LiZrRuSb (space group F-43m); PET-OMAD-S (machine-learned potential); aggregate compressional wave velocity V$_P$ 5.167 km/s; transverse elastic wave velocity in the polycrystal 2.757 km/s; θ$_D$ from the mean sound velocity 362.1 K
SnHg3S4 (space group P-43m); HSE12; calculated energy gap 1.21 eV
tetragonal TiRhAg$_2$ (space group I4/mmm); PBEsol; electronic DOS in a window of about ±0.2 eV centered on the Fermi energy 0.419 states/eV per atom; ⟨v$_F$⟩ 4.011 10⁵ m/s; arithmetic mean of the Voigt and Reuss shear moduli 65.59 GPa; E$_{VRH}$ 174.5 GPa; elastic stiffness constant C$_{11}$ 237.8 GPa; elastic stiffness constant C$_{12}$ 188.4 GPa
orthorhombic CuC$_2$As$_3$ (space group Cmcm); HSE06+D3(BJ); calculated energy gap 0.00 eV
AlB2N3 (space group P3m1), at 10 GPa; MN12-SX; calculated lowest direct band-gap energy E$_{dir}$ 5.905 eV
tetragonal strontium acetylide (space group I4/mmm); LDA; mean atomic volume 17.7 Å^3/atom [measured: volume = 19.09 Å³/atom (diffraction)]
Ir2CuPtAl4 (space group C222); PET-OMat-S (machine-learned potential); heat of formation -0.78 eV per atom
ZrSiC2 (space group P3m1), at 2.5 GPa; r²SCAN; volumetric strain -1.460 %
BaSr (space group P63/mmc); r2SCAN+SOC; calculated energy gap 0.00 eV
tetragonal ordered Cd$_{0.6}$Hg$_{0.4}$Se (space group I$\bar{4}$m2), +2% [100] uniaxial strain; r2SCAN+SOC; strain energy per atom 1.497 meV per atom; uniaxial tensile stress (negative in compression) 0.830 GPa
trigonal TaV$_3$Ge$_2$C$_2$ (space group P3m1); PBEsol; heat of formation -0.57 eV per atom
hexagonal YHfN (space group P$\bar{6}$m2); PBEsol; bulk modulus B 121 GPa